| Formula | Symmetry | Case | experimental value | Method | Remark | net magnetic moment μ [μB per atom] |
|---|---|---|---|---|---|---|
| arsenopyrite-type FeAsTe (110) surface | - | 8.2 Å film | - | PBEsol | - | 0.1 |
| Fe | - | (0001) film, about 8 Å thick, with In for the outermost Fe | - | LDA | - | 0.4 |
| CuF3 | C2/m | 2D sheet, 1 layer | - | HSE06+D3 | - | 0.5 |
| FeGa2Al6 (10-10) surface | P-62m | 12.1 Å film | - | r²SCAN+SOC | - | 0.1 |
| MnNi5 | P-62m | (10-10) surface, 14.8 Å film | - | r2SCAN | - | 1.2 |
| Co4Ni (010) surface | Immm | 7.0 Å film | - | rVV10 | - | 1.5 |
| Y2V2O7 | C2/m | - | - | r²SCAN+D3(BJ) | - | 0.2 |
| Ce2In | - | (11-20) film, about 8 Å thick, with La for the outermost Ce | - | PBEsol | - | 0.4 |
| Ti4IrCo | P4/mmm | - | - | BLYP | - | 0.0 |
| Sr2CuWO6 (100) surface | I4/m | 5.4 Å film | - | LDA | - | 0.1 |
| FePt3 | P63/mmc | (10-11) surface, 9.7 Å film | - | r2SCAN | - | 1.1 |
| Rh3Co7 (010) surface | Amm2 | 12.8 Å film | - | LDA | - | 1.4 |
| FeB2 | - | (10-10) slab, about 10 Å thick | - | LDA | - | 0.0 |
| Al4Co4Ni4CuAg3 | Immm | - | - | HSE06 | doubtful: it relaxed to a cell whose proportions differ from the given one's by over 8% | 0.4 |
| AuCoF6 | P-1 | 2D sheet, 2 layers | - | r2SCAN | - | 0.5 |
| CoPt4 | - | (10-11) slab, about 7 Å thick ({733} on the underlying cubic axes) | - | LDA | - | 0.5 |
| CoNiGe (10-10) surface | P-62m | 17.1 Å film | - | PBEsol | doubtful | 0.1 |
| MnFe2 | Fmmm | - | - | WC | - | 1.6 |
| MnFeB2 | Amm2 | - | MnFeB2 (alloy, Pnma): saturation moment per atom 0.6816 μB (magnetometry) | r2SCAN | - | 1.1 |
| TiVSn2S8 | P2/m | - | - | HSE06+D3(BJ) | - | 0.1 |
| RuCu4Ni4 | I4/mmm | - | - | HSE06 | - | 0.6 |
| CoNiCu (100) surface | P4/nmm | 3.7 Å film | - | PBEsol | - | 0.8 |
| ordered CoTeCl0.5Br0.5 | Pmm2 | 2D sheet, 1 layer | - | r²SCAN+rVV10 | - | 0.0 |
| Nb2MnSi2 (100) surface | P4/mbm | 9.5 Å film | - | HSE06 | not the ground state; doubtful | 0.6 |